DFT results

- kamiokite (Fe2Mo3O8): HSEsol calculated minimum direct band gap 1.88 eV; vs experiment: band gap = 1.0 eV (polar hexagonal A2Mo3O8 (kamiokite type), single crystal, optical transmittance)
- MgAl2O4 spinel in Fd-3m, no. 227: r2SCAN+rVV10 calculated minimum direct band gap 6.20 eV
- orthorhombic I in Cmce, no. 64, using the r2SCAN-rVV10 relaxed structure: evGW0 calculated minimum direct band gap 2.38 eV; vs experiment: band gap = 1.35 eV (electrical and photoconductivity measurements)
- kesterite-type Cu2ZnGeS4, r²SCAN-relaxed geometry: DD-r2SCANH with spin-orbit coupling calculated minimum direct band gap 1.86 eV; vs experiment: band gap = 1.85 eV (kesterite, direct)
- antifluorite K2S: HSE06 calculated minimum direct band gap 3.48 eV
- cubic Y3Sc2Al3O12 in Ia-3d, no. 230: MS2 calculated minimum direct band gap 4.71 eV; vs experiment: band gap = 6.0 eV (garnet, 298 K)
- rhombohedral KBiSe2 in R-3m, no. 166: LAK calculated minimum direct band gap 1.94 eV; vs experiment: KBiSe2 (alloy, Fm-3m): band gap = 0.84 eV (diffuse reflectance)
- antifluorite Na2S in Fm-3m, no. 225: AM05 calculated minimum direct band gap 2.52 eV
- orthorhombic Ba2GdInTe5 in Cmc2_1, no. 36, using the r2SCAN-rVV10 relaxed structure: HISS calculated minimum direct band gap 1.64 eV
- monoclinic TaCl4 in C2/m, no. 12: r2SCAN0 calculated minimum direct band gap 3.16 eV
- eulytite (Bi4Si3O12): HSE06+D3 calculated minimum direct band gap 5.46 eV; vs experiment: optical gap = 4.35 eV (single crystal, transmission cut-off wavelength)
- marcasite-type OsP2 in Pnnm, on the r2SCAN structure: G0W0 from r2SCAN calculated minimum direct band gap 1.51 eV
- tetragonal NaYTe4O10 in P4_2/nbc, no. 133, r²SCAN-relaxed geometry: PBE0 calculated minimum direct band gap 5.23 eV
- orthorhombic Na3VB6O13 in P2_12_12_1, no. 19: HSEsol calculated minimum direct band gap 5.38 eV
- orthorhombic InBr in Cmcm, no. 63: vdW-DF2 calculated minimum direct band gap 1.78 eV; vs experiment: smallest direct gap = 2.33 eV (2 K, polarised reflection)
- scheelite-type BaWO4 in I41/a: HSEsol calculated minimum direct band gap 6.45 eV
- cubic CdSc2S4 in Fd-3m, no. 227, r²SCAN-relaxed geometry: HISS calculated minimum direct band gap 2.50 eV; vs experiment: optical gap = 2.3 eV (spinel, optical absorption)
- cubic CoSb3 in Im-3, no. 204: vdW-DF-cx calculated minimum direct band gap 0.23 eV; vs experiment: band gap = 0.04 eV (skutterudite, p-type, low-temperature quantum oscillations, Shubnikov-de Haas)
- alpha-CoI2, geometry from r2SCAN+U with rVV10 dispersion: CAM-B3LYP calculated minimum direct band gap 5.49 eV
- fersmite (CaNb2O6), r²SCAN-relaxed geometry: PBE0 calculated minimum direct band gap 6.19 eV
- orthorhombic FeOCl in Pmmn, no. 59: r2SCAN+rVV10 calculated minimum direct band gap 1.37 eV
- cubic BaF2: r²SCAN calculated minimum direct band gap 7.38 eV; vs experiment: smallest direct gap = 11.0 eV (fluorite, single crystal, Γ15-Γ1 interband transition, above exciton peak, reflection spectra)
- monoclinic Na2CdGe2Se6 in Cc, no. 9, using the r2SCAN-rVV10 relaxed structure: LC-ωPBE calculated minimum direct band gap 7.11 eV
- wurtzite ZnO in P63mc: PBE calculated minimum direct band gap 0.75 eV; vs experiment: band gap = 3.37 eV (wurtzite, bulk)